First-principles data

With r2SCAN, we obtain for NiIrP (P4/nmm) a calculated VBM–CBM gap of 0.0 eV.

With r2SCAN+U, we obtain for iron monoxide (P6̄2m) a largest atom-resolved magnetic moment of 3.40 μ_B, a magnetic polarization J of 0.00 T and an energetic preference for ferromagnetism over the lowest-lying alternative ordering of -64 meV per magnetic atom. Experiment gives FeO (Fm-3m) an ordered moment of 4.03 μB (for Fe, for the composition Fe₀.₉₉O, at 8 K, by neutron diffraction, on a powder).

With r2SCAN, we obtain for La₂OS₂ (P2₁/c) a calculated minimum direct band gap of 2.82 eV.

Calculations on the Mg-Ag compound Mg₇Ag₁₃ (Imm2) with r2SCAN yield a magnetic moment per atom of 0.0 μB per atom.

With r2SCAN, we obtain for Fe2S3 (R-3c) a ρ of 4.07 g/cm^3, an energy above the lowest-energy combination of other phases of 67 meV atom⁻¹ and a cohesive energy per atom of 4.11 eV per atom. Measurements on Fe2S3 (phase not stated) find a density of 4.3 g/cm³ (293 K).

Calculations on rhombohedral KIO3 (R3m) with r2SCAN yield a cell volume per atom of 18 A^3/atom. When KIO3 (P1) is measured, the volume is 17.78 Å³/atom (diffraction).

With r2SCAN+U, we obtain for NiNb2O6 (P42/mnm) a cell volume per atom of 11 A^3/atom. Measurements on NiNb2O6 (Pbcn) find a volume of 11.16 Å³/atom (diffraction).

Calculations on the barium rhodium silicide BaRhSi (P4/nmm) with anisotropic Eliashberg theory in PBEsol yield a superconducting transition temperature from anisotropic Eliashberg theory of 0.0 K.

With r2SCAN+rVV10, we obtain for ZrHfO₂S₂ (R3̄m) a formation energy of -2.8 eV per atom.

With r2SCAN, we obtain for the rubidium copper oxide Rb₂CuO₂ (Immm) a magnetic moment per atom of 0.0 μB per atom.

With r2SCAN, we obtain for the gadolinium platinum germanide GdPtGe (Pnma) a magnetic moment per atom of 0.0 μB per atom.

Calculations on CaNb3O6 (Immm) with r2SCAN yield a ρ of 5.65 g/cm^3, an energy above the lowest-energy combination of other phases of 12 meV atom⁻¹ and a cohesive energy per atom of 6.72 eV per atom.

Calculations on Mn₃Ti₃BP₂ (P6̄2m) with r2SCAN yield a magnetic moment per atom of 0.0 μB per atom.

With HSE06, we obtain for caesium tribromide (I4/mcm) a calculated VBM–CBM gap of 3.1 eV.

With r2SCAN, we obtain for the scandium iron cobalt carbide Sc₂FeCoC₂ (P4₂/mcm) a ρ of 4.77 g/cm^3, an energy above the lowest-energy combination of other phases of 102 meV atom⁻¹, a cohesive energy per atom of 5.82 eV per atom and a density of states at the Fermi level of 0.08 per eV per atom.

With r2SCAN, we obtain for TlTaB2O6 (Pna21) a magnetic moment per atom of 0.0 μB per atom.

With r2SCANh, we obtain for the manganese vanadium chloride MnVCl₅ (C2/m) a magnetic moment per atom of 1.0 μB per atom.

Calculations on K₂V₃O₁₀P (Pna2₁) with r2SCAN+U (remark: the magnetic order is undecided) yield a magnetic moment per atom of 0.1 μB per atom.

With r2SCAN, we obtain for Cs2ZrF6 (Fm-3m) a shear modulus G of 5 GPa and a Young's modulus (Y) of 14 GPa.

With HSE06, we obtain for copper tetraiodomercurate (P4̄2m) a calculated VBM–CBM gap of 1.4 eV. Experimentally, Cu2HgI4 (I-42m) has a band gap of 1.96 eV (film, optical measurement).

With r2SCAN+rVV10, we obtain for Na₂CsBP₂ (R3̄m) a cell volume per atom of 28 A^3/atom.

Calculations on Cd₄MgTeSe₄ (I4̄m2) with r2SCAN yield a formation energy of -0.9 eV per atom.

With r2SCAN+U, we obtain for the lithium iron titanium oxide Li₄Fe₃TiO₈ (C2/m) a ρ of 4.18 g/cm^3 and an energy above the lowest-energy combination of other phases of 41 meV atom⁻¹.

With r2SCAN+rVV10, we obtain for the titanium tantalum telluride TiTa₈Te (P4/nmm) a ρ of 14.37 g/cm^3, an energy above the lowest-energy combination of other phases of 34 meV atom⁻¹, a cohesive energy per atom of 7.55 eV per atom and a density of states at the Fermi level of 1.06 per eV per atom.